| Formula | Space group | Case | observed | Theory | Formation energy per atom [eV atom⁻¹] |
|---|---|---|---|---|---|
| LaAu₁₁Zn | C2/m, No. 12 | - | - | DFT (r2SCAN) | -0.3 |
| Ca₁₆PdSi₇O₃₂ | Cm, No. 8 | - | - | DFT (r2SCAN) | -3.1 |
| antifluorite Ca₂Si | - | - | Ca2Si (Pnma): formation enthalpy = -168 kJ/mol (powder, 298 K, Knudsen effusion mass spectrometry and microbalance) | DFT (r2SCAN) | -0.5 |
| TaRhTe₄ | Pmn2₁, No. 31 | - | - | r²SCAN+D4 | -0.5 |
| CuAu₈ | I4/mmm, No. 139 | - | - | DFT (r2SCAN) | 0.0 |
| Ba₃As₂P | P6̄2m, No. 189 | - | - | r²SCAN+rVV10 | -1.3 |
| BiMg₂N₃ | C2/m, No. 12 | spin polarisation off | - | DFT (r2SCAN) | -0.2 |
| Sc₈As₄Se₃ | C2/m, No. 12 | - | - | r²SCAN+rVV10 | -1.6 |
| Sr2ScMoO6 | P21/c | - | - | DFT (r2SCAN) | -3.1 |
| Ba2TiSe4 | P21/m | - | - | HSEsol | -1.9 |
| Mg₁₅Hf₄₈AuN₁₆ | Fmm2, No. 42 | - | - | DFT (r2SCAN) | -0.8 |
| Zr₃₆F | P3̄m1, No. 164 | spin polarisation off | - | DFT (r2SCAN) | -0.1 |
| Sr4Al6WO16 | I-43m | - | - | DFT (r2SCAN) | -3.2 |
| zinc-blende CdS | F-43m | - | formation enthalpy = -147.6 kJ/mol (powder, 298 K, oxide melt drop solution calorimetry) | DFT (r2SCAN) | -0.8 |
| Bi2TeBr | R-3m | - | - | r²SCAN+rVV10 | -0.4 |
| LiBeN | P2₁/c, No. 14 | - | - | r²SCAN+rVV10 | -1.0 |
| LiBaMg₁₁ | C2/m, No. 12 | - | - | r²SCAN+rVV10 | 0.0 |
| rock-salt TbP | - | - | - | DFT (r2SCAN) | -1.9 |
| Ta₃S₄ | P6₃/m, No. 176 | - | - | r²SCAN+rVV10 | -1.2 |
| La₄Ge₅Si₂ | P2/m, No. 10 | - | - | DFT (r2SCAN) | -0.8 |
| Bi3TeS6 | P21/m | no spin | - | r²SCAN+rVV10 | -0.3 |
| Zr₁₀In₃Sb₃ | P6̄2m, No. 189 | - | - | DFT (r2SCAN) | -0.6 |
| YIn₁₅Te₈Se₁₆ | Cm, No. 8 | - | - | HSEsol | -0.6 |
| Lu8Y7AlO16(O2)8 | Cm | - | - | DFT (r2SCAN) | -3.1 |
| double perovskite Sr₂YTaO₆ | - | - | - | hybrid DFT (HSE06) | -3.3 |
| MgCd2S3 | Cmc21 | - | - | r²SCANh | -1.1 |
| Ce₃BiTe₂ | P3̄m1, No. 164 | - | - | r²SCAN+rVV10 | -1.5 |
| MoNCl3 | P-1 | - | - | r²SCAN+D4 | -0.9 |
| LiCuF₄ | I4/mcm, No. 140 | - | - | r²SCAN+U | -2.0 |
| V₅Ge₄ | P2₁2₁2₁, No. 19 | - | - | DFT (r2SCAN) | -0.3 |
| CsAgTe | Pmma, No. 51 | - | - | r²SCAN+rVV10 | -0.7 |
| YMnIr | P1, No. 1 | - | - | DFT (r2SCAN) | -0.6 |